DFT results

Calculations on Pt2ZrSe3Te3 (#8) with rev-vdW-DF2 yield a lattice constant a of 13.74 Å, a cell parameter along the b axis of 3.832 Å, a c-axis length of 8.630 Å and a β (conventional cell) of 102.1 degrees.
With DFT-PBEsol, we obtain for a C-on-N substitution in TiN (#139) (biaxial ε_∥ = -0.75% on (001), 6.25% C) a lattice constant a of 2.951 Å, a c-axis length of 4.227 Å, a mean dopant–neighbour distance over the 6 closest atoms of 2.081 Å and a change in average atomic volume of 0.181 %.
With DFT-PBEsol, we obtain for a Fe-on-Mg substitution in zinc-blende MgSe (#216) (1 of 27 replaced) a lattice constant a of 5.924 Å, a mean dopant–neighbour distance over the 4 closest atoms of 2.449 Å and a change in average atomic volume of -0.626 %.
Calculations on an In-on-Si substitution in B20 CoSi (#198) (1 of 16 replaced) with DFT-PBE yield a lattice constant a of 4.474 Å, a mean dopant–neighbour distance over the 13 closest atoms of 2.654 Å and a change in average atomic volume of 3.027 %.
Calculations on ordered In0.2Ga0.4Al0.4As (#160) with DFT-PBEsol yield a lattice constant a of 4.068 Å and a c-axis length of 49.81 Å.
With DFT-PBEsol, we obtain for Se substituting for As in Sr2AsF (P4/mmm) (under -3% of biaxial strain in the (001) plane (on the ordered crystal's own axes), 1 in 8) a lattice constant a of 4.848 Å, a c-axis length of 4.098 Å, a mean dopant–neighbour distance over the 8 closest atoms of 3.233 Å and a change in average atomic volume of -0.155 %.
With DFT-PBEsol, we obtain for a Bi-on-Nb substitution in OsNbLi2O6 (#148) (1 of 4 replaced) a lattice constant a of 5.140 Å, a c-axis length of 13.91 Å, a mean dopant–neighbour distance over the 6 closest atoms of 2.234 Å and a change in average atomic volume of 2.260 %.
With DFT (r2SCAN), we obtain for Ga substituting for Al in MoAlB MAB phase (Cmcm) (10% Ga) a lattice constant a of 3.206 Å, a cell parameter along the b axis of 13.95 Å, a c-axis length of 3.102 Å, a d_avg (doped site to nearest atom) of 2.345 Å and a change in average atomic volume of -0.011 %.
Calculations on a Ge-on-Si substitution in Zr3Si3N8 (#146) (1 of 6 replaced) with DFT-PBE yield a lattice constant a of 9.844 Å, a c-axis length of 6.349 Å, a mean dopant–neighbour distance over the 4 closest atoms of 1.947 Å and a change in average atomic volume of -1.243 %.
Calculations on a Se-on-N substitution in Ta2N (#164) (1 of 9 replaced) with DFT-PBEsol yield a lattice constant a of 3.125 Å, a c-axis length of 4.887 Å, a mean dopant–neighbour distance over the 6 closest atoms of 2.403 Å and a change in average atomic volume of 4.595 %.
With DFT-PBEsol, we obtain for an Al-on-Sn substitution in SnNiCu2Se4 (#82) (1 of 4 replaced) a lattice constant a of 5.503 Å, a c-axis length of 11.15 Å, a mean dopant–neighbour distance over the 4 closest atoms of 2.423 Å and a change in average atomic volume of -1.623 %.
Calculations on CuAuO (#67) with DFT-PBEsol yield a lattice constant a of 6.065 Å, a cell parameter along the b axis of 6.902 Å and a c-axis length of 4.246 Å.
In the lab, B4C (R-3m) shows a = 5.6, c = 12.12 Å. With DFT (r2SCAN), we obtain for rhombohedral B4C (#166) a lattice constant a of 5.632 Å and a c-axis length of 12.08 Å.
Calculations on Zn5MgO6 (#146) with DFT-PBE yield a lattice constant a of 5.693 Å and a c-axis length of 15.86 Å.
Calculations on Ti substituting for Nb in NbMo2Al (Ama2) (25% Ti) with DFT-PBEsol yield a lattice constant a of 4.992 Å, a cell parameter along the b axis of 7.025 Å, a c-axis length of 7.052 Å, a mean dopant–neighbour distance over the 14 closest atoms of 2.891 Å and a change in average atomic volume of -0.776 %.
With DFT (r2SCAN), we obtain for Ge7Si5 (#146) a lattice constant a of 6.789 Å and a c-axis length of 19.43 Å.
Calculations on ordered AlTe0.5Se0.25S0.25 (#6) with DFT-PBE yield a lattice constant a of 6.152 Å, a cell parameter along the b axis of 3.971 Å and a c-axis length of 9.543 Å.
With DFT-PBEsol, we obtain for InGa2BAs4 (#6) a lattice constant a of 6.521 Å, a cell parameter along the b axis of 3.886 Å and a c-axis length of 6.813 Å.
With DFT-PBEsol, we obtain for Si2CGe (#156) a lattice constant a of 3.491 Å, a c-axis length of 5.947 Å, a crystallographic density D_x of 3.726 g/cm3, an avg. NN distance r_NN of 2.046 Å and a separation of the closest pair of atoms of 1.911 Å.
With DFT-PBEsol, we obtain for PdCo (#166) a lattice constant a of 2.639 Å, a c-axis length of 12.67 Å, a crystallographic density D_x of 10.78 g/cm3, an avg. NN distance r_NN of 2.604 Å and a separation of the closest pair of atoms of 2.604 Å.
With DFT-PBEsol, we obtain for luzonite-type In0.25Ga0.75As a lattice constant a of 5.767 Å, a crystallographic density D_x of 5.400 g/cm3, an avg. NN distance r_NN of 2.483 Å and a mean nearest-neighbour (NN) distance of gallium for a coordination number of 4 of 2.467 Å.
With DFT-PBE, we obtain for an O-on-N substitution (site 3 of 4) in InSc5N6 (#10) (1 of 12 replaced) a lattice constant a of 5.571 Å, a cell parameter along the b axis of 3.218 Å, a c-axis length of 7.868 Å, a mean dopant–neighbour distance over the 6 closest atoms of 2.307 Å and a change in average atomic volume of -0.279 %.
With DFT-PBEsol, we obtain for Au substituting for Zn in Mg4ZnO5 (R-3m) (1 in 4) a lattice constant a of 3.001 Å, a c-axis length of 37.01 Å, a mean dopant–neighbour distance over the 6 closest atoms of 2.293 Å and a change in average atomic volume of 2.474 %.
With DFT (r2SCAN), we obtain for LiAuTe (Fddd) a lattice constant a of 10.16 Å and a cell parameter along the b axis of 10.68 Å.
Calculations on ordered Ba0.5Sr0.5ZrO3 (#121) with DFT-PBE yield a lattice constant a of 5.896 Å and a c-axis length of 8.460 Å.
Experiment gives NaSb (P21/c) a = 6.8, b = 6.34, c = 12.48 Å (experimental cell quoted from Crystal Structures 1, on the paper's own axes) and a density of 4.03 g/cm³ (X-ray). Calculations on NaSb (#14) with DFT-PBEsol yield a lattice constant a of 6.697 Å, a cell parameter along the b axis of 6.328 Å, a c-axis length of 12.34 Å, a crystallographic density D_x of 4.139 g/cm3, an avg. NN distance r_NN of 3.035 Å and a β (conventional cell) of 117.3 degrees.
Calculations on a Mg-on-Al substitution (next to 2 As and 2 P) in ordered Ga0.6Al0.4P0.6As0.4 (#8) (doped with 25% magnesium) with DFT (r2SCAN) yield a lattice constant a of 13.11 Å, a cell parameter along the b axis of 3.882 Å, a c-axis length of 9.702 Å, a mean dopant–neighbour distance over the 4 closest atoms of 2.534 Å and a change in average atomic volume of 1.434 %.
With DFT-PBE, we obtain for Ti4CS (#119) a lattice constant a of 4.464 Å, a c-axis length of 9.312 Å, a crystallographic density D_x of 4.215 g/cm3, an avg. NN distance r_NN of 2.152 Å and a separation of the closest pair of atoms of 2.067 Å.
With DFT-PBEsol, we obtain for a Ni-on-Pt substitution (next to 11 Pt and 1 Ti) in Pt8Ti (#139) (doped with 6.25% nickel) a lattice constant a of 8.264 Å, a c-axis length of 3.866 Å, a mean dopant–neighbour distance over the 12 closest atoms of 2.734 Å and a change in average atomic volume of -1.452 %.
When TiCl3 (R-3) is measured, a = 6.122, c = 17.5 Å (α, X-ray diffraction) and the density is 2.71 g/cm³ (α, X-ray diffraction). With rev-vdW-DF2, we obtain for alpha-TiCl3 (R-3) a lattice constant a of 5.950 Å, a c-axis length of 17.43 Å, a crystallographic density D_x of 2.874 g/cm3, an avg. NN distance r_NN of 2.412 Å and an average interlayer spacing of 5.811 Å.
With PBE+D3(BJ), we obtain for a Sb-on-Sn substitution in SnTiSe4 (#10) (1 of 4 replaced) a lattice constant a of 5.784 Å, a cell parameter along the b axis of 3.655 Å, a c-axis length of 6.603 Å, a mean dopant–neighbour distance over the 6 closest atoms of 2.747 Å and a change in average atomic volume of 0.129 %.
Calculations on an O-on-N substitution (site 4 of 4) in Ge2HfN4 (#9) (1 of 16 replaced) with DFT-PBEsol yield a lattice constant a of 6.437 Å, a cell parameter along the b axis of 9.897 Å, a c-axis length of 5.904 Å, a mean dopant–neighbour distance over the 3 closest atoms of 2.065 Å and a change in average atomic volume of 2.242 %.